Computed values

INZr (P21/m, no. 11) was studied in PET-MAD, harmonic (on a structure that the potential relaxed and DFT didn't), where its lowest Γ-point optical phonon frequency from a machine-learned potential (negative if imaginary) equals 9 cm^-1, its ML-potential frequency of the top Gamma-point phonon excluding the LO shift equals 658 cm^-1, its phonon ω_min over cell-doubling q (ML potential, < 0 if imaginary) equals 6 cm^-1, its largest imaginary phonon frequency from a machine-learning potential (given as negative, 0 if none) equals 0 cm^-1, its phonon ω_max (MLIP) equals 732 cm^-1 and its average vibrational frequency calculated with a machine-learned force field equals 268 cm^-1.
F6MnOs (P-1, no. 2) was studied in r2SCAN, where its crystal density equals 5.58 g/cc, its decomposition energy ΔEd (compound minus competing phases) equals 28 meV atom⁻¹ and its cohesive energy Ec equals 4.34 eV/atom.
(N2H4)(Se6Br4) (P-1) was studied in r2SCAN+D4, where its V/N equals 22.1 Å³ per atom.
Within r2SCAN+rVV10, beta-FeSe (P4/nmm, no. 129) is found to have a formation energy from the elements of -0.38 eV/atom. Experimentally, it has a formation enthalpy of -75.3 kJ/mol (298 K).
Within PBE, zircon-type LaO4V (compare: elements) is found to have a volume per atom (PBE) of 15.48 Å³ per atom and a PBE formation energy of -3.056 eV/atom. In experiments on LaO4V (P21/c), the volume is 13.90 Å³/atom (293 K, diffraction).
Within PBE, Hf5V2O13 (Cm) is found to have a calculated electronic band gap of 0.00 eV.
Within r2SCAN, Eu2Ge3Li (C2/m, no. 12) is found to have a V/N of 22.9 Å³ per atom. In experiments on Eu2Ge3Li (Pnnm), the volume is 24.29 Å³/atom (293 K, diffraction).
Within r2SCAN, Ce2Cl3N (Ibam, no. 72) is found to have a formation energy from the elements of -2.48 eV/atom.
As6ReRu6Sc4 (Im-3m, no. 229) was studied in r2SCAN, where its bulk modulus K equals 191 GPa.
GeN2Sr (I-42d, no. 122) was studied in HSE06, where its formation energy from the elements equals -0.57 eV/atom.
MgP2 (Pa-3, no. 205) was studied in r2SCAN, where its magnetic moment per atom equals 0.00 μB/atom.
Within PBEsol, low-temperature 4H-MnO3Sr is found to have a magnetic moment per atom of 0.00 μB/atom.
Within HSE06, NaGa2H7 (C2) is found to have a calculated direct gap Eg^dir of 5.75 eV.
CaNi2Sb2Zr (P-4m2, no. 115) was studied in PBE, where its calculated electronic band gap equals 0.44 eV.
LiLu5Se8 (Cm, no. 8) was studied in r2SCAN+rVV10, where its calculated direct gap Eg^dir equals 1.60 eV.
Within HSE06, AlCuS4Sn (I-4, no. 82) is found to have a calculated electronic band gap of 2.30 eV.
Cl4K2Mn (P21/m, no. 11) was studied in r2SCAN+U+rVV10, where its crystal density equals 2.27 g/cc and its decomposition energy ΔEd (compound minus competing phases) equals 50 meV atom⁻¹.
MgO6Sr2U (C2/m, no. 12) was studied in r2SCAN, where its calculated direct gap Eg^dir equals 2.39 eV.
B2Mg3N4 (P-3m1, no. 164) was studied in r2SCAN, where its formation energy from the elements equals -0.93 eV/atom.
Within HSE06, Li2ScSe4Y (R-3m, no. 166) is found to have a calculated direct gap Eg^dir of 3.09 eV, a crystal density of 4.43 g/cc and a decomposition energy ΔEd (compound minus competing phases) of 11 meV atom⁻¹.
NaNbSe2 (P63/mmc, no. 194) was studied in PBE, where its crystal density equals 5.48 g/cc and its cohesive energy Ec equals 4.35 eV/atom.
Cl6MgNiRb2 (P-3m1, no. 164) was studied in r2SCAN+rVV10, where its crystal density equals 3.13 g/cc, its decomposition energy ΔEd (compound minus competing phases) equals 2 meV atom⁻¹ and its cohesive energy Ec equals 3.60 eV/atom.
Cs2F6GaNa (C2/m, no. 12) was studied in HSE06, where its calculated direct gap Eg^dir equals 7.89 eV.
Zr2MnCo2Ga (R-3m) was studied in r2SCAN, where its V/N equals 15.2 Å³ per atom.